When Ag2LaO4 (I41/a, No. 88) (ε_biax = -0.75% in the (001) plane) is calculated with DFT (r2SCAN), the atomic volume is 13.6 Å3/atom.
We ran MACE-MPA-0 (machine-learned potential) on Ga4In3Sb4As3 (R3m, No. 160) (ε_biax = +3.6% in the (0001) plane) and found that its atomic volume is 31.4 Å3/atom.
We ran MS-PBEl on MoZr4N4 (I4/m, No. 87) (ε_biax = -0.75% in the (001) plane) and found that its atomic volume is 12.6 Å3/atom.
When Fe3As2O8 (P-1, No. 2) (ε_biax = +2% in the (001) plane) is calculated with PET-OMat-S (machine-learned potential), the atomic volume is 13.7 Å3/atom.
When Al2MgSe4 (Ama2, No. 40) is calculated with hybrid DFT (HSE06), the atomic volume is 25.6 Å3/atom.
We ran DFT (PBEsol) on Mo8Co (I4/mmm) and found that its atomic volume is 14.9 Å3/atom.
We ran DFT (PBEsol) on Nb2TaSiGe5 (C2) and found that its atomic volume is 15.6 Å3/atom.
We ran r2SCAN+rVV10+SOC on C10H10F6IN2P (C2/m, No. 12) and found that its atomic volume is 11.6 Å3/atom. In experiments on C10H10F6IN2P (C2/m), the volume is 12.15 Å³/atom (100 K, diffraction).
When BiNaKFr (P-3m1, No. 164) is calculated with DFT (PBEsol), the atomic volume is 44.0 Å3/atom.
We ran DFT (r2SCAN) on GaPt6Sc (P4/mmm, No. 123) and found that its atomic volume is 15.3 Å3/atom.
When Ga2PdF8 (C2/m, No. 12) (at a pressure of 2 GPa) is calculated with rev-vdW-DF2, the atomic volume is 11.6 Å3/atom.
We ran SOGGA on Cd2Mg2SeTe3 (Amm2, No. 38) and found that its atomic volume is 31.7 Å3/atom.
When Sn2NiY (Cmcm, No. 63) is calculated with DFT (r2SCAN), the atomic volume is 21.9 Å3/atom.
We ran LAK on antiperovskite Ba3SnO (Pm-3m) and found that its atomic volume is 34.0 Å3/atom. Experiment gives it a volume of 32.34 Å³/atom (diffraction).
We ran DFT (r2SCAN) on Hf7AlC2N2 (Pmm2) (at 16 GPa) and found that its atomic volume is 14.2 Å3/atom.
When RuNb7 (Im-3m, No. 229) (+1.5% axial strain in the [001] direction) is calculated with DFT (PBEsol), the atomic volume is 16.9 Å3/atom.
When Bi3In3Se7S (R3m, No. 160) is calculated with DFT (PBEsol), the atomic volume is 29.5 Å3/atom.
We ran MACE-MPA-0 (machine-learned potential) on NiRu3Ge4 (Pm, No. 6) and found that its atomic volume is 14.8 Å3/atom.
When PtPd2CoTe6 (R-3, No. 148) (at a pressure of 2 GPa) is calculated with HSE12s, the atomic volume is 22.3 Å3/atom.
When NiPt4CrP (P4/mmm, No. 123) is calculated with DFT (PBEsol), the atomic volume is 14.1 Å3/atom.
We ran SevenNet-l3i5 (machine-learned potential) on Au6PdV (C2/m, No. 12) and found that its atomic volume is 17.3 Å3/atom.
When Pb4GeSi7 (P3m1) (at 8 GPa) is calculated with MACE-MPA-0 (machine-learned potential), the atomic volume is 23.5 Å3/atom.
We ran rVV10 on fcc argon and found that its atomic volume is 33.9 Å3/atom.
When trisilver arsenate (R3c, No. 161) (-1% axial strain in the [11-20] direction) is calculated with DFT (r2SCAN), the atomic volume is 14.5 Å3/atom. Experiment gives unstrained Ag3AsO4 (P-43n) a volume of 14.31 Å³/atom (diffraction).